How well do first-principles methods describe Sc(IO3)3 (P63)?

Band gap
- calculated, WC: 3.18 eV
- calculated, HSE03: 4.43 eV
- calculated, DFT (LDA): 2.16 eV
- calculated, G0W0 with spin-orbit coupling: 6.12 eV
- calculated, DFT (r2SCAN): 4.27 eV
- calculated, DFT-PBEsol: 3.27 eV
- expt.: 4.52 eV (UV-vis-NIR optical absorption edge)